{"compound": "W2Mo2Se3Te5", "space_group": "#6", "method": "rev-vdW-DF2", "formation enthalpy [eV atom⁻¹]": -0.26}
{"compound": "Cd6S2Se3Te", "space_group": "#157", "method": "GGA-PBEsol", "lowest Γ-point phonon frequency excluding acoustic modes (imaginary reported as negative) [cm^-1]": 33.85}
{"compound": "AuPSSe", "space_group": "#160", "system": "at a pressure of 3 GPa", "method": "SevenNet-0 (machine-learned potential)", "average volume per atom [Å^3/atom]": 21.9}
{"compound": "hexagonal ZnTe", "space_group": "#186", "expt.": "ZnTe (P63mc): band gap = 2.3 eV (nanostructure, micro-photoluminescence of single nanowires at room temperature)", "method": "HSE06@PBE", "calculated energy gap [eV]": 2.12}
{"compound": "MgZn3O4", "space_group": "P3m1", "system": "+2.4% biaxial strain in the (0001) plane", "method": "PET-OMAD-S (machine-learned potential)", "average volume per atom [Å^3/atom]": 12.1}
{"compound": "ZrTi2PdSi4", "space_group": "#6", "system": "+1.5% (010) biaxial strain", "method": "GGA-PBEsol", "length of lattice vector a [Å]": 5.137, "lattice constant b [Å]": 3.660, "cell length c [Å]": 6.591, "calculated density [g/cm^3]": 5.441, "mean nearest-neighbor separation [Å]": 2.496, "shortest Pd–neighbor distance in the first coordination shell [Å]": 2.457}
{"compound": "GaAl2AsSb2", "space_group": "#44", "system": "at a pressure of 3 GPa", "method": "GGA-PBEsol", "remark": "without LO-TO splitting", "ω_max(Γ) [cm^-1]": 369}
{"compound": "Ga4TeSe3", "space_group": "P3m1", "system": "+2.25% uniaxial strain along [11-20], other dimensions held", "method": "rVV10", "remark": "without LO-TO splitting", "ω_max(Γ) [cm^-1]": 275}